PBEsol predicts that MgNiBi (space group F-43m) (on the lattice of MgNiSb) has a density of states within about 0.2 eV of the Fermi level of 0.438 states/eV per atom, a mean Fermi velocity of 7.441 10⁵ m/s and a largest spin moment on one atom of 0.000 μB.
r2SCAN predicts that Cu3Au-type Ir3Zr has a density of states within about 0.2 eV of the Fermi level of 0.631 states/eV per atom and a mean Fermi velocity of 5.380 10⁵ m/s.
PBE+D3 predicts that KAu2 (space group P6/mmm) has a density of states within about 0.2 eV of the Fermi level of 0.205 states/eV per atom and a mean Fermi velocity of 10.01 10⁵ m/s.
PBEsol predicts that orthorhombic Ta2ZrC3 (space group Immm, orthorhombic) has a density of states within about 0.2 eV of the Fermi level of 0.288 states/eV per atom, a shear modulus (Hill average) of 217.6 GPa, a Young's modulus (Hill average) of 528.2 GPa, a Poisson's ratio (Hill average) of 0.214, a longitudinal speed of sound in a polycrystal of 7.117 km/s and a transverse speed of sound in a polycrystal of 4.294 km/s.
PBE gives vacancy-ordered double perovskite cesium hexachlorotungstate(IV) a density of states within about 0.2 eV of the Fermi level of 1.483 states/eV per atom.
PBEsol gives cubic Ca3GeAs (space group Pm-3m, cubic) a density of states within about 0.2 eV of the Fermi level of 0.921 states/eV per atom, a shear modulus (Hill average) of 20.16 GPa, a Young's modulus (Hill average) of 50.70 GPa, an elastic constant C11 of 85.95 GPa, an elastic constant C12 of 9.31 GPa and an elastic constant C44 of 12.72 GPa.
PBEsol gives NbC (space group P-6m2) a density of states within about 0.2 eV of the Fermi level of 0.802 states/eV per atom, a mean Fermi velocity of 3.736 10⁵ m/s, a Drude plasma energy (mean over directions) of 5.500 eV, a Drude plasma energy (in the basal plane) of 5.641 eV, a Drude plasma energy (along c) of 5.205 eV and a resistivity times mean free path, ρλ (mean over directions) of 6.977 10⁻¹⁶ Ω m².
r2SCAN predicts that trigonal HfTiCN (space group P3m1, trigonal) has a density of states within about 0.2 eV of the Fermi level of 0.344 states/eV per atom, a mean Fermi velocity of 4.505 10⁵ m/s, a shear modulus (Hill average) of 149.7 GPa, a Young's modulus (Hill average) of 375.2 GPa, an elastic constant C11 of 499.2 GPa and an elastic constant C12 of 157.3 GPa.
LDA predicts that hcp Hf (space group P63/mmc) has a density of states within about 0.2 eV of the Fermi level of 0.807 states/eV per atom and a mean Fermi velocity of 3.874 10⁵ m/s.
PBEsol+SOC predicts that rutile iridium oxide (at p = 3 GPa) has a density of states within about 0.2 eV of the Fermi level of 0.446 states/eV per atom.
LDA predicts that NiAs-type titanium arsenide has a density of states within about 0.2 eV of the Fermi level of 0.789 states/eV per atom and a mean Fermi velocity of 3.051 10⁵ m/s.
PBEsol predicts that 3R-calcium disilicide (space group R-3m, rhombohedral) has a density of states within about 0.2 eV of the Fermi level of 0.250 states/eV per atom, a mean Fermi velocity of 4.069 10⁵ m/s, a Drude plasma energy (mean over directions) of 2.430 eV, a Drude plasma energy (along c) of 2.904 eV, a resistivity times mean free path, ρλ (mean over directions) of 37.82 10⁻¹⁶ Ω m² and a resistivity times mean free path, ρλ (in the basal plane) of 39.10 10⁻¹⁶ Ω m².
r2SCAN gives beta-tin (space group I41/amd, tetragonal) (+2.4% equibiaxial strain in (001)) a density of states within about 0.2 eV of the Fermi level of 0.460 states/eV per atom, a mean Fermi velocity of 13.34 10⁵ m/s, a Drude plasma energy (mean over directions) of 9.030 eV, a Drude plasma energy (in the basal plane) of 9.298 eV, a Drude plasma energy (along c) of 8.468 eV and a resistivity times mean free path, ρλ (mean over directions) of 8.701 10⁻¹⁶ Ω m².
PBE gives MoPd3 (space group I4/mmm) (on the lattice of NbPd3) a density of states within about 0.2 eV of the Fermi level of 0.859 states/eV per atom and a mean Fermi velocity of 3.416 10⁵ m/s.
LDA gives CsCl-type PdMg a density of states within about 0.2 eV of the Fermi level of 0.423 states/eV per atom.
r2SCAN predicts that rock-salt zirconium nitride ((001) plane strained biaxially by -3%, remaining dimensions unchanged) has a density of states within about 0.2 eV of the Fermi level of 0.303 states/eV per atom, a mean Fermi velocity of 10.81 10⁵ m/s, a Drude plasma energy (mean over directions) of 9.356 eV, a Drude plasma energy (in the basal plane) of 9.470 eV, a Drude plasma energy (along c) of 9.124 eV and a resistivity times mean free path, ρλ (mean over directions) of 6.389 10⁻¹⁶ Ω m². As measured, ZrN (Fm-3m) has a plasma energy of 7.66 eV (film, 295 K, Drude-Lorentz fit to published optical spectra) and a plasma energy of 8.08 eV (film, Drude-Lorentz fit to a published dielectric function).
PBEsol predicts that hcp lithium (space group P63/mmc, hexagonal) has a density of states within about 0.2 eV of the Fermi level of 0.492 states/eV per atom, a mean Fermi velocity of 7.660 10⁵ m/s, a shear modulus (Hill average) of 5.73 GPa, a Young's modulus (Hill average) of 15.09 GPa, an elastic constant C11 of 23.26 GPa and an elastic constant C12 of 13.49 GPa. Experiment gives Li (Im-3m) a Young's modulus of 12 GPa. Experiment gives Li (β (bcc, A2), Im-3m) a shear modulus of 4.2 GPa.
WC predicts that B2 RuZr (-3% equibiaxial strain in (001)) has a density of states within about 0.2 eV of the Fermi level of 0.356 states/eV per atom, an energy relative to the unstrained cell of 37.65 meV/atom and a mean in-plane stress, positive in tension of -11.93 GPa.
r2SCAN predicts that LiIrGa2 (space group Fm-3m) (at 3 GPa) has a density of states within about 0.2 eV of the Fermi level of 0.343 states/eV per atom and a mean Fermi velocity of 8.879 10⁵ m/s.
LDA predicts that hexagonal SnCu3 (space group P63/mmc, hexagonal) has a density of states within about 0.2 eV of the Fermi level of 0.248 states/eV per atom.
r2SCAN gives purple plague (AuAl2) a density of states within about 0.2 eV of the Fermi level of 0.293 states/eV per atom, a mean Fermi velocity of 11.23 10⁵ m/s, a Drude plasma energy (mean over directions) of 7.700 eV and a resistivity times mean free path, ρλ (mean over directions) of 10.21 10⁻¹⁶ Ω m².
rSCAN predicts that tetragonal Al3Co (space group P4/mmm, tetragonal) has a density of states within about 0.2 eV of the Fermi level of 0.398 states/eV per atom and a mean Fermi velocity of 6.257 10⁵ m/s.
PBEsol gives hcp Re (space group P63/mmc) (at 6 GPa) a density of states within about 0.2 eV of the Fermi level of 0.831 states/eV per atom and a mean Fermi velocity of 5.644 10⁵ m/s.
PBEsol predicts that rock-salt HfN (space group Fm-3m) (+1.2% biaxial strain in the (110) plane) has a density of states within about 0.2 eV of the Fermi level of 0.307 states/eV per atom, a mean Fermi velocity of 10.71 10⁵ m/s, a Drude plasma energy (mean over directions) of 9.159 eV, a resistivity times mean free path, ρλ (mean over directions) of 6.620 10⁻¹⁶ Ω m², an energy relative to the unstrained cell of 5.645 meV/atom and a mean in-plane stress, positive in tension of 6.307 GPa. In the lab, HfN (Fm-3m) shows a plasma energy of 8.01 eV (film, 295 K, Drude-Lorentz fit to published optical spectra).
PBE+D3 predicts that rock-salt LaS (space group Fm-3m) has a density of states within about 0.2 eV of the Fermi level of 0.558 states/eV per atom, a mean Fermi velocity of 7.095 10⁵ m/s, a Drude plasma energy (mean over directions) of 5.809 eV and a resistivity times mean free path, ρλ (mean over directions) of 11.05 10⁻¹⁶ Ω m².
r2SCAN gives B2 cobalt aluminide (space group Pm-3m, cubic) (-0.8% equibiaxial strain in (001)) a density of states within about 0.2 eV of the Fermi level of 0.358 states/eV per atom, a mean Fermi velocity of 3.261 10⁵ m/s, a Drude plasma energy (mean over directions) of 3.842 eV, a Drude plasma energy (in the basal plane) of 3.792 eV, a Drude plasma energy (along c) of 3.942 eV and a resistivity times mean free path, ρλ (mean over directions) of 19.47 10⁻¹⁶ Ω m².
WC predicts that hexagonal tantalum diboride (-3% equibiaxial strain in (11-20)) has a density of states within about 0.2 eV of the Fermi level of 0.299 states/eV per atom and a mean Fermi velocity of 9.207 10⁵ m/s.
r2SCAN gives NbRu2Al (space group Fm-3m) (at 12 GPa) a density of states within about 0.2 eV of the Fermi level of 0.053 states/eV per atom.
PBE gives fluorite-type cobalt disilicide (space group Fm-3m, cubic) a density of states within about 0.2 eV of the Fermi level of 0.349 states/eV per atom and a mean Fermi velocity of 7.431 10⁵ m/s.
PBEsol predicts that tetragonal Ru2CaP2 (space group I4/mmm, tetragonal) (cell parameters taken from CaRu2As2) has a density of states within about 0.2 eV of the Fermi level of 0.275 states/eV per atom.
LDA (VWN) predicts that Zr3Si (space group Pm-3m) (on the lattice of Zr3Al) has a density of states within about 0.2 eV of the Fermi level of 1.064 states/eV per atom and a mean Fermi velocity of 3.383 10⁵ m/s.
WC gives trigonal diniobium carbide (space group P-3m1, trigonal) (at p = 6 GPa) a density of states within about 0.2 eV of the Fermi level of 0.482 states/eV per atom and a mean Fermi velocity of 3.132 10⁵ m/s.